How well do first-principles methods describe TlFeI3 (Pnma)?

Volume
- calculated, r2SCAN+U+rVV10: 33.71 Å³/atom
- calculated, r2SCAN+U: 35.19 Å³/atom
- calculated, r2SCAN+rVV10: 33.14 Å³/atom
- lab: 33.77 Å³/atom (diffraction)